Computed values

r²SCAN predicts that rhombohedral TiCoGe$_{2}$Si$_{2}$ [R3m, #160] has a room-temperature resistivity of 24.1 μΩ·cm.
GGA-PBEsol predicts that orthorhombic silica (SiO$_{2}$) [C222$_{1}$, #20] has a Hill-averaged shear modulus G$_{H}$ of 25.52 GPa, a Hill Young's modulus E$_{H}$ of 52.56 GPa, a VRH Poisson's ratio of 0.030, a speed of sound (longitudinal, polycrystalline) of 4.935 km s⁻¹ and a transverse acoustic velocity v$_{T}$ in polycrystalline form of 3.436 km s⁻¹. Experimentally, SiO2 (amorphous) has a Poisson's ratio of 0.17, a longitudinal speed of sound of 5970 m/s (293 K) and a transverse speed of sound of 3764 m/s (293 K, fused silica). Experimentally, SiO2 (amorphous, fused silica) has a shear modulus of 31.2 GPa (listed as c44 of the isotropic solid). Experimentally, SiO2 (quartz, P3121) has a Young's modulus of 76 GPa (single crystal, whisker, tensile along whisker axis).
AM05 gives orthorhombic CaIn$_{2}$Te$_{4}$ [Cccm, #66] an average electron effective mass of 0.30 m0.
mTASK gives Ba2LaNbO6 [C2/m] a computed band-gap energy of 4.40 eV.
GGA-PBEsol gives orthorhombic Mg$_{6}$Cu$_{2}$AuBi$_{3}$ [Immm, #71] an enthalpy of formation of -0.09 eV atom⁻¹.
GGA-PBEsol predicts that tetragonal ScMg$_{2}$Sb [P4/mmm, #123] has a bulk modulus of 57 GPa.
PET-MAD-S 1.6 (machine-learned potential) predicts that monoclinic Pd$_{2}$InF$_{8}$ [C2/m, #12] (uniaxial [010] strain of +1%) (remark: without LO-TO splitting) has a highest-frequency Γ mode without LO–TO splitting of 581 cm^-1.
LDA predicts that trigonal Lu$_{5}$YO$_{9}$ [P31m, #157] (same cell size and shape as La$_{5}$YO$_{9}$) has a computed band-gap energy of 2.85 eV.
LDA predicts that V2CrMoPt8 [Fmmm] (remark: not the ground state; doubtful: it includes the strain energy of another functional's geometry) has a mixing energy relative to VMoPt$_{4}$ and VCrPt$_{4}$ in the Pmmm structure of -3.985 meV atom⁻¹.
r2SCAN+D3(BJ) predicts that trigonal TiMoS$_{3}$Se [P3m1, #156] (uniaxial [11-20] strain of +2.25%) (remark: without LO-TO splitting) has a highest-frequency Γ mode without LO–TO splitting of 423 cm^-1.
GGA-PBEsol predicts that orthorhombic CsBeBr$_{2}$Cl [Cmc2$_{1}$, #36] has a max. Γ phonon freq. (computed cell) of 559.7 cm^-1 and a mixing energy relative to CsBeCl$_{3}$ and CsBeBr$_{3}$ in the Cmc21 structure of 1.497 meV atom⁻¹.
HSE predicts that NaCl-type tin monosulfide (remark: doubtful: the cell's symmetry or starting geometry may have kept it from a lower structure) has a mean atomic volume of 24.4 Å3/atom. As measured, it has a volume of 24.39 Å³/atom (diffraction).
WC gives hexagonal TiAg$_{5}$ [P-62m, #189] (same cell size and shape as ScAg$_{5}$) a DOS within ~0.2 eV of E$_{F}$ of 0.847 states/eV per atom.
SevenNet-l3i5 (machine-learned potential) predicts that Eu4O4SeS [C2/m] has a transverse acoustic velocity v$_{T}$ in polycrystalline form of 2.244 km s⁻¹ and an elastic Debye temperature θ$_{D}$ of 280.2 K.
HSE predicts that Pt2NiIn [P4/mmm] has a lowest optical phonon frequency at Γ (imaginary shown as negative) of 101.8 cm^-1.
LAK predicts that orthorhombic cesium nitrite (CsNO$_{2}$) [Amm2, #38] (remark: doubtful) has an orientationally averaged effective hole mass (harmonic average) of 2.527 m0.